DFT results

In₃PAsSb in P3m1, #156, (112̄0) face, 4.4 Å thick by HSEsol => computed band-gap energy 2.03 eV
fluorite-type Al₂Cu in Fm3̄m, #225, (110) face, 8.2 Å thick by r²SCAN => E_vac − E_F 4.55 eV
AlN in F-43m, (110) surface, 10.9 Å film by RPBE => computed direct gap E_g,dir 2.644 eV; vs experiment: AlN (F-43m): smallest direct gap = 5.93 eV (film, spectroscopic ellipsometry)
β-LaSc3B4O12 in R32 by GGA-PBEsol => cell length a 9.822 Å, cell length c 7.922 Å
Au3Ag2 in Immm, (001) surface, 14.3 Å film by GGA-PBEsol => surface energy σ 1.16 J m⁻²
ordered Sn₀.₅Ge₀.₅Sb₂Te₄ in P2/m, #10 by PET-OMat-S (machine-learned potential) => largest normal-mode wavenumber at the simulation cell's Brillouin-zone center 134.3 cm-1
sinoite (Si₂N₂O), (010) face, 8.3 Å thick by PBE0@PBE => computed band-gap energy 5.23 eV
beta-Ge₃N₄, Ga replacing Ge (Ga_Ge), 1 in every 12 substituted by GGA-PBE => substitutional energy 0.79 eV
Zr₂CN in R3̄m, #166, (112̄0) face, 8.2 Å thick by GGA-PBEsol => E_vac − E_F 3.04 eV
SiO₂ in P6₃22, #182, Ga replacing Si (Ga_Si), 1 in every 12 substituted by LDA (remark: doubtful: it includes the strain energy of another functional's geometry) => substitutional energy 6.17 eV
Si₂CGe in R3m, #160 by r²SCAN => density of states N(E) averaged over approximately E_F ± 0.2 eV 0.166 states/eV per atom
MgZn₂O₃ in P2/m, #10, neutral H at an interstitial site (Hᵢ), 48-atom supercell, referenced to the pure elements by GGA-PBEsol (remark: doubtful: it includes the strain energy of another functional's geometry) => ΔE_f 1.57 eV
CaMg₂Sb₂ in P3̄m1, #164, (0001) face, 7.6 Å thick by GGA-PBE => E_vac − E_VBM 4.03 eV
ordered Al₀.₂₅In₀.₇₅N in Pm3̄m, #221 by MACE-MPA-0 (machine-learned potential) => formation enthalpy 0.04 eV per atom
wurtzite MgS in P63mc by HSE06@PBE => computed band-gap energy 4.49 eV
ordered Zr₀.₅Ti₀.₅N in P4/mmm, #123, (110) face, 4.4 Å thick by GGA-PBEsol => density of states N(E) averaged over approximately E_F ± 0.2 eV 0.529 states/eV per atom